1. beta-GaS (P63/mmc), (0001) surface: r2SCAN valence band maximum below the vacuum level 6.2 eV [experiment: GaS (P63/mmc): ionisation energy 6.5 eV (ultraviolet photoemission in ultrahigh vacuum)]
2. CaF8H4K2 (P4/nnc), (103) facet: r2SCAN valence band maximum below the vacuum level 8.7 eV
3. GeLu2O5 (Pnnm), (110) facet: r2SCAN valence band maximum below the vacuum level 6.2 eV
4. 2H delafossite copper aluminum dioxide, (10-10) facet: r2SCAN valence band maximum below the vacuum level 4.8 eV
5. Ge2I2Te (R-3m), (0001) facet: r²SCAN+rVV10 valence band maximum below the vacuum level 5.4 eV
6. Dy3NpO8 (I4/mmm), (112) facet: r2SCAN (remark: 4f levels left out) valence band maximum below the vacuum level 6.6 eV
7. CdTiO3 (Pnma), (100) surface: r2SCAN valence band maximum below the vacuum level 6.7 eV
8. Sr2PaN3 (Fddd), (010) surface: r²SCAN+rVV10 valence band maximum below the vacuum level 2.8 eV
9. O6SbSr2V (Cmc21), (130) facet: r2SCAN valence band maximum below the vacuum level 4.5 eV
10. Ba2AlNbO6 (barium aluminum niobate) (P63/mmc), (11-22) facet: r2SCAN valence band maximum below the vacuum level 4.6 eV
11. cubic pyrochlore scandium digermanate, (100) facet: r2SCAN valence band maximum below the vacuum level 6.6 eV
12. Mg2P4SiSn (Pc), (010) facet: r²SCAN+rVV10 valence band maximum below the vacuum level 5.7 eV
13. PbS (lead monosulfide) (Cmcm), (010) facet: r²SCAN+rVV10 valence band maximum below the vacuum level 4.6 eV [experiment: PbS (Fm-3m): ionisation energy 5 eV (photoemission threshold)]
14. KLa2NaO8V2 (P21/m), (101) facet: r2SCAN valence band maximum below the vacuum level 2.1 eV
15. BiO9V3 (C2221), (110) facet: r2SCAN valence band maximum below the vacuum level 7.2 eV
16. Rb3VO4 (rubidium orthovanadate) (Pnma), (011) facet: r2SCAN valence band maximum below the vacuum level 4.0 eV